{"compound": "gallium aluminum oxide (GaAlO3)", "space_group": "R-3", "experiment": "GaAlO3 (alloy, R-3c): band gap = 6.45 eV (film, XPS energy-loss onset)", "method": "r2SCAN meta-GGA", "computed electronic band gap [eV]": 4.48}
{"compound": "AgBiAsI(11-20) surface", "space_group": "R3m", "system": "film thickness 8.3 Å", "method": "HSE06+D3(BJ)", "remark": "doubtful: the cells may differ in a second way, such as a distortion that only some of them made, so their differences needn't come from the stated change", "computed electronic band gap [eV]": 1.07}